Calculated properties

* ordered Si2.5Ge0.5P4 (space group Pm): SevenNet-0 (machine-learned potential) volume 21.3 Å³/atom
* Sn3CGe2 (space group Cm): PBEsol formation energy 0.44 eV/atom
* PdCoB2 (space group I-4m2): PBE density 8.457 g/cm³, mean distance to the nearest neighbour 1.988 Å, lattice constant a 3.088 Å, lattice constant c 15.40 Å, mean distance from the Pd site to its 7 nearest neighbours 2.360 Å
* ordered Ge0.75Si1.25C (space group Pm), (100) biaxial strain, ε = -1.2%: r2SCAN lattice constant a 4.920 Å, lattice constant b 2.964 Å, lattice constant c 11.05 Å, density 4.192 g/cm³, mean distance to the nearest neighbour 1.923 Å, shortest distance from Si to its first shell of neighbours 1.831 Å
* ordered Cd0.75Zn0.25Te (space group Cmmm): r2SCAN density of states within about 0.2 eV of the Fermi level 0.215 states/eV per atom
* ZrTiGe2Si2 (space group P2), -1% biaxial strain in the (001) plane: r2SCAN density of states within about 0.4 eV of the Fermi level 0.340 states/eV per atom, energy relative to the unstrained cell 3.052 meV/atom, mean in-plane stress, positive in tension -2.839 GPa
* Mg3PAs (space group Cmme), under biaxial strain of -3% in the (100) plane, other dimensions fixed: PBE mean distance to the nearest neighbour 2.573 Å, shortest distance from As to its first shell of neighbours 2.604 Å, longest distance from As to its first shell of neighbours 2.646 Å
* TiMoH (space group Amm2), -2.4% biaxial strain in the (001) plane, other dimensions held: r2SCAN density of states within about 0.2 eV of the Fermi level 0.603 states/eV per atom, mean Fermi velocity 4.505 10⁵ m/s
* cubic BZO, shear strain of +2.25% between the [001] and [110] directions: PBE mean electron effective mass 0.50 m_e
* CaRu2ZrO6 (space group R32), at 5 GPa: PBEsol net magnetic moment 0.18 μB/atom
* Zr2CN (space group R-3m): MACE-MPA-0 (machine-learned potential) energy relative to the P3m1 order -14.95 meV/atom
* NiGeSe2 (space group P4mm), at the lattice parameters of PbGeSe2: r²SCAN+rVV10 net magnetic moment 0.33 μB/atom
* hexagonal gadolinium(III) oxide: WC largest spin moment on one atom 6.903 μB
* Pt2PdCoSi4 (space group Pm): PBEsol calculated band gap 0.00 eV
* rock-salt scandium mononitride: PBEsol bulk modulus 214 GPa; vs observed: bulk modulus 221 GPa (powder, synchrotron XRD in a diamond anvil cell to 53.9 GPa)
* thallium indium sulfide-III (space group P63/mmc): r2SCAN calculated band gap 0.49 eV; vs observed: TlInS2 (C2/c): band gap 2.2 eV (indirect)
* AuMn (space group Pm-3m), at the lattice parameters of MnHg: PW91 net magnetic moment 0.00 μB/atom
* InAlN2 (space group P3m1), +1.5% biaxial strain in the (0001) plane: r²SCAN+rVV10 volume 13.1 Å³/atom
* Ni6CoMn (space group P4/mmm), (001) biaxial strain, ε = +0.8%: PBE net magnetic moment 1.10 μB/atom
* In3Al3N2As4 (space group P3m1): MACE-MPA-0 (machine-learned potential) volume 21.5 Å³/atom
* Mo3Nb3C4 (space group P4mm), (001) biaxial strain, ε = +1.6%: r2SCAN density of states within about 0.2 eV of the Fermi level 0.458 states/eV per atom, energy relative to the unstrained cell 10.62 meV/atom, mean in-plane stress, positive in tension 8.472 GPa
* NbMnC (space group Pnc2), +3.6% uniaxial strain along [001]: PBEsol net magnetic moment 0.53 μB/atom
* YAl7N8 (space group P4/mmm): PBEsol calculated band gap 0.27 eV
* silver(I) chloride (space group P63mc): PBEsol hole mass (harmonic mean over directions) 0.731 m_e
* Al2PAs (space group Pmn21), +1.6% biaxial strain in the (001) plane, other dimensions held: GW (G0W0 from PBE) calculated smallest direct gap 2.377 eV
* HfGeSi2O8 (space group Cmm2): GW (G0W0 from PBEsol) calculated smallest direct gap 4.932 eV
* rock-salt lanthanum monoselenide (space group Fm-3m): PET-MAD-S 1.6 (machine-learned potential) shear modulus (Hill average) 33.09 GPa, Young's modulus (Hill average) 86.81 GPa, elastic constant C11 174.7 GPa, elastic constant C12 27.95 GPa, elastic constant C44 18.13 GPa, Poisson's ratio (Hill average) 0.312
* In2ScP2As (space group P-6m2): PBE+D3(BJ) density of states within about 0.2 eV of the Fermi level 0.123 states/eV per atom
* ordered Sc0.5Al0.5N (space group R3m), (10-10) biaxial strain, ε = +1.5%: WC mean electron effective mass 1.81 m_e
* Ni3CoSi8 (space group P4/mmm): LDA lattice constant a 3.761 Å, lattice constant c 10.63 Å, density 5.075 g/cm³, mean distance to the nearest neighbour 2.288 Å
* ordered Ta0.5Nb0.5N (space group Imm2): PET-OMAD-S (machine-learned potential) shear modulus (Hill average) 193.9 GPa, Young's modulus (Hill average) 479.8 GPa, Poisson's ratio (Hill average) 0.237, longitudinal speed of sound in a polycrystal 6.923 km/s, transverse speed of sound in a polycrystal 4.064 km/s, elastic Debye temperature 609.2 K
* Ru3PbO8 (space group C2/m), uniaxial [001] strain of -3%: PBEsol lattice constant a 9.230 Å, lattice constant b 6.473 Å, lattice constant c 4.522 Å, density 7.848 g/cm³, mean distance to the nearest neighbour 1.953 Å, shortest distance from O to its first shell of neighbours 1.903 Å